DFT results

Task: estimate the HISS result for orthorhombic Sn2CuNiPd4 (No. 47) (+4.5% shear strain between [010] and [001]).
Answer: calculated energy gap 0.00 eV

Q: What does AM05 give for orthorhombic MnB4 (No. 58) (+3% biaxial strain in the (100) plane)?
A: The magnetic moment is 0.11 μ_B/atom.

Q: What does r2SCAN+D4 give for trigonal Ga4In2PSb5 (No. 156)?
A: The R at 589 nm is 39.21 %, the real refractive index (589 nm) is 4.215, the optical constant k at λ = 589 nm is 0.736, the real refractive index (193 nm) is 0.920 and the optical constant k at λ = 193 nm is 2.385.

Task: estimate the PET-OMAD-S (machine-learned potential) result for monoclinic Ag4KRbCs6P4 (No. 8).
Answer: bulk modulus 18 GPa

Task: estimate the DFT (r2SCAN) result for tetragonal LiNa2SbTe4 (No. 82) (remark: doubtful: it relaxed to a cell whose proportions differ from the given one's by over 8%).
Answer: calculated direct band gap 0.883 eV

Task: estimate the DFT-PBEsol result for monoclinic CrSi (No. 14) (-3% uniaxial strain along [100]).
Answer: density of states N(E) averaged over approximately EF ± 0.2 eV 0.635 states/eV per atom, E_strain 13.04 meV per atom and σ_uniaxial (tensile > 0) -12.16 GPa

Q: What does hybrid DFT (HSE06) give for cubic PbNiLuLi (No. 216)?
A: The formation enthalpy is -0.48 eV atom⁻¹.

Task: estimate the DFT-PBEsol result for tetragonal SnAlCo2 (No. 123) (P4/mmm order with 33% unlike pairs).
Answer: cell volume per atom 13.1 Å^3/atom

Q: What does DFT-PBEsol give for monoclinic Pd4Os3 (No. 12)?
A: The cell volume per atom is 14.2 Å^3/atom.

Q: What does DFT-PBEsol give for cubic SnRh (No. 198) (at 1.5 GPa)?
A: The cell volume per atom is 16.7 Å^3/atom.
In experiments on SnRh (P213) at ambient pressure, the volume is 16.90 Å³/atom (diffraction).

Q: What does DFT-PBEsol give for Sc6TeO4 (C2/m) (remark: without LO-TO splitting)?
A: The highest optical phonon frequency at Γ is 394 cm-1.

Task: estimate the MACE-MPA-0 (machine-learned potential) result for orthorhombic CuAuTe (No. 63).
Answer: cell volume per atom 23.5 Å^3/atom

Q: What does r2SCAN+rVV10 give for orthorhombic Hf2SiGeO8 (No. 65)?
A: The effective mass of electrons is 0.43 m₀.

Q: What does SevenNet-l3i5 (machine-learned potential) give for orthorhombic Ni4Zr3Ge4 (No. 71)?
A: The G_Hill is 60.72 GPa, the Hill-averaged Young's modulus is 161.4 GPa, the VRH Poisson's ratio is 0.329, the vL (polycrystal) is 5.492 km s⁻¹, the S-wave velocity of the polycrystalline material is 2.772 km s⁻¹ and the θD from elastic constants is 373.0 K.

Task: estimate the DFT (r2SCAN) result for monoclinic Pt2Fe2Zr4SbAs3 (No. 5).
Answer: effective mass of electrons 0.50 m₀

Task: estimate the hybrid DFT (HSE06) result for tetragonal Ru5AgCo4 (No. 123) (+2% uniaxial strain along [100]).
Answer: density of states N(E) averaged over approximately EF ± 0.2 eV 0.420 states/eV per atom, spin polarization P close to the Fermi level -13.67 % and largest on-site spin moment 2.208 μB